YCo2SiAs (I4mm) / r²SCAN / cell volume per atom 15.1 Å³/atom
ZnGa2SnN4 (Pmm2) / PBEsol / cell volume per atom 12.4 Å³/atom
BeAg2GeTe3Se (P1), (001) in-plane biaxial strain of -1.5% / PET-OMAD-S (machine-learned potential) / elastic strain energy 1.963 meV atom⁻¹ / avg. in-plane stress (+ = tension) -0.807 GPa
VSiC2 (Pmn2_1), same cell size and shape as WSiC2 / PBEsol+DMFT / largest local d moment surviving at long times in the paramagnet 0.358 Bohr magnetons / max. d-shell μ_inst 1.725 Bohr magnetons / QP mass enhancement 1.297
Ba2AlNbO6 (Fm-3m) / SevenNet-0 (machine-learned potential) / v_L (polycrystal) 6.490 km/s / transverse acoustic velocity v_T in polycrystalline form 3.605 km/s / θ_D^el 506.1 K
Zr6PtCu (Pm-3) / PBEsol / enthalpy of formation -0.30 eV atom⁻¹
HfV3C4 (Pmm2) / optB86b-vdW / DOS within ~0.2 eV of E_F 0.569 states/eV per atom
CaCdAsH (P6_3mc) / SevenNet-0 (machine-learned potential) (remark: without LO-TO splitting) / maximum zone-center phonon frequency (no LO-TO splitting) 1145 cm^-1
ZnCo3Ge2 (P6/mmm) / PBEsol (remark: without LO-TO splitting) / maximum zone-center phonon frequency (no LO-TO splitting) 333 cm^-1
In3PSb2 (P3m1) / PBEsol / compression modulus 48 GPa
L12 MnNi3, (001) in-plane biaxial strain of +0.8% / PBEsol (remark: without LO-TO splitting) / maximum zone-center phonon frequency (no LO-TO splitting) 299 cm^-1
MgZnO2 (P4/mmm), at 15 GPa / DD-r²SCANH / calculated minimum direct band gap 6.611 eV; vs experiment: MgZnO2 (alloy, P63mc): band gap = 4.5 eV (film)
InAl4P2Sb3 (R3m) / PBEsol (remark: doubtful) / c-axis κ_lat at 300 K 3.230 W/m-K
LiInTe2 (R-3m) / PBEsol / elastic tensor component C13 20.51 GPa / elastic tensor component C33 45.05 GPa / elastic tensor component C44 21.04 GPa / Poisson's ratio (Voigt–Reuss–Hill average) 0.253 / v_L (polycrystal) 3.213 km/s / transverse acoustic velocity v_T in polycrystalline form 1.848 km/s
CaAgSeCl (R-3m) / r²SCAN+D3(BJ) / frequency of the lowest Γ-point optical mode (negative values denote imaginary frequencies) 49.94 cm^-1
InNiO2 (C2/m) / HSE06 / net spin moment 0.26 μB per atom
TiTa3Si2 (Fmm2), +1% biaxial strain in the (001) plane / HSE06 / frequency of the lowest Γ-point optical mode (negative values denote imaginary frequencies) 111.1 cm^-1
W2AlSi3 (P4mm) / r²SCAN / DOS within ~0.2 eV of E_F 0.326 states/eV per atom / ħω_p (directional average) 3.536 eV / Drude ħω_p (ab-plane component) 4.039 eV / bare c-axis plasma frequency ω_p,c 2.208 eV / ρ_0λ averaged over transport directions 18.72 10⁻¹⁶ Ω m² / ab-plane ρ × λ 14.57 10⁻¹⁶ Ω m²
Zn3SSeTe (Cm) / r²SCAN / cell volume per atom 23.4 Å³/atom
AgBiOSe (P4/nmm) / SevenNet-l3i5+D3(BJ) (machine-learned potential) (remark: without LO-TO splitting) / maximum zone-center phonon frequency (no LO-TO splitting) 431 cm^-1
Mn2OsSn (F-43m) / TM / enthalpy of formation 0.13 eV atom⁻¹
TlPbGaH6 (P3m1) / HSE06 / cell volume per atom 14.7 Å³/atom
CsRbLi2I4 (Imm2), -1% biaxial strain in the (100) plane / r²SCAN / elastic strain energy 0.613 meV atom⁻¹ / avg. in-plane stress (+ = tension) -0.237 GPa
NbMo2Cu (Ama2) / PBEsol / θ_D^el 403.4 K
La3NOS2 (C2/m) / PBEsol / mean electronic dielectric constant ε_∞ 6.356 / direction-averaged n(0) 2.521
Mg2ZnO3 (P-3m1) / r²SCAN / a-axis lattice constant 2.991 Å / unit-cell edge length c 7.306 Å / ρ 4.751 g/cm^3 / mean NN distance 2.104 Å / mean Zn–neighbor distance (6 nearest neighbors) 2.135 Å
NbSn3S7Se (P3m1) / rVV10 / DOS within ~0.4 eV of E_F 0.242 states/eV per atom
SrZnW2O8 (I-4) / r²SCAN+rVV10 / enthalpy of formation -2.42 eV atom⁻¹
Cs2SrCdCl6 (Fm-3m) / PBEsol / electron band mass 0.39 m0
defect chalcopyrite manganese gallium sulfide, (001) in-plane biaxial strain of +1.5% / MGGAC / net spin moment 0.71 μB per atom
PbHfSe3 (P-1) / r²SCAN+rVV10+SOC (remark: doubtful: it includes the strain energy of another functional's geometry) / enthalpy of formation -1.00 eV atom⁻¹
zinc metatitanate (Cmc2_1), [010] axis strained uniaxially by +3% / SevenNet-0+D3(BJ) (machine-learned potential) / elastic strain energy 3.387 meV atom⁻¹ / σ_uniaxial (tensile > 0) 3.172 GPa